trigonal Ti2Si3C5 (P3m1), pressure: 20 GPa
functional: r2SCAN meta-GGA
average ε∞: 10.34
long-wavelength index of refraction (isotropic average): 3.216

β-silicon nitride, (0001) biaxial strain, ε∥ = +2.4%, ε⊥ = 0
functional: r2SCAN meta-GGA
average ε∞: 4.088
experimental value: unstrained Si3N4 (P63/m): electronic permittivity 4

rock-salt silver chloride, starting from the P21/m structure
functional: DFT (PBEsol)
average ε∞: 5.472
long-wavelength index of refraction (isotropic average): 2.339
optical birefringence (extraordinary minus ordinary): 0.000
experimental value: electronic permittivity 4.04 (square of refractive index), refractive index 2.07 (printed as n_e)

cubic ordered Cd0.75Zn0.25Se (P-43m), in the unit cell of Cd3ZnS4
functional: DFT (PBE)
remark: doubtful
average ε∞: 7.579
long-wavelength index of refraction (isotropic average): 2.753

tetragonal Co2TiZrSb2 (P-4m2)
functional: DFT (PBEsol)
remark: doubtful
average ε∞: 19.22
long-wavelength index of refraction (isotropic average): 4.385

trigonal Ga5InP5As (P3m1), +2% [0001] uniaxial strain
functional: r2SCAN meta-GGA
remark: doubtful
average ε∞: 10.27

double perovskite MoZnBa2O6, pressure: 4 GPa
functional: DFT (PBE)
average ε∞: 5.320
long-wavelength index of refraction (isotropic average): 2.307
optical birefringence (extraordinary minus ordinary): 0.000

cubic perovskite potassium zinc fluoride (Pm-3m), -1.6% [001] uniaxial strain
functional: AM05
average ε∞: 2.365
long-wavelength index of refraction (isotropic average): 1.538
optical birefringence (extraordinary minus ordinary): -0.001
experimental value: unstrained KZnF3 (Pm-3m): refractive index 1.53 (at 589 nm); unstrained KZnF3 (cubic perovskite, Pm-3m): electronic permittivity 2.34